r²SCAN predicts that Mo4TcSiB2 (#140) has a density of 8.91 g/cm^3, a decomposition energy (negative if stable) of 29 meV/atom, a cohesion energy of 6.13 eV atom⁻¹ and an electronic DOS g(E_F) of 0.68 per eV per atom.

GGA-PBEsol gives ScNbB4 (P6/mmm) a cell volume per atom of 9.3 Å3/atom.

r2SCAN+rVV10 gives MnH3AsO6 (#173) a cell volume per atom of 8.8 Å3/atom.

r²SCAN gives CaTiO3 (#127) a net magnetization of 0.00 μB/atom.

r2SCAN+rVV10 gives CuTiS2 (Pm) a net magnetization of 0.25 μB/atom.

r2SCAN+rVV10 gives Be2AlAsSe2 (#31) a cell volume per atom of 19.0 Å3/atom.

r2SCAN+D4 gives ScSbO3 (#148) a cell volume per atom of 16.2 Å3/atom.

r2SCAN+rVV10 predicts that Ca3PdO4 (#65) has a formation enthalpy of -2.57 eV atom⁻¹.

r²SCAN predicts that NaHfS2 (#166) has a ratio of the two largest principal plasma energies (smaller/larger) of 1, an average interband ε_2 from 800 to 2500 nm of 0.2, a volume-normalized absorption cross-section of a small spherical particle in water, averaged over λ = 700–1350 nm of 27.6 μm² per μm³ and a volume-normalized absorption cross-section of a small spherical particle in water, averaged over λ = 400–700 nm of 4.4 μm² per μm³.

a learned potential, which relaxed it where DFT didn't predicts that Na2AuIn (F-43m) has an average atomic volume at the MLIP-relaxed geometry of 20.96 Å3/atom, an energy of formation from structural optimisation using only a machine-learning force field of -0.189 eV atom⁻¹ and an energy above the convex hull after relaxation with a machine-learned potential alone of 47 meV/atom.

r²SCAN predicts that KGa3 (#119) has a cell volume per atom of 23.8 Å3/atom. Experiment gives it a volume of 24.30 Å³/atom (diffraction).

r²SCAN gives KOCN (#160) (remark: without LO-TO splitting) a highest-frequency Γ mode without LO–TO splitting of 2231 cm-1.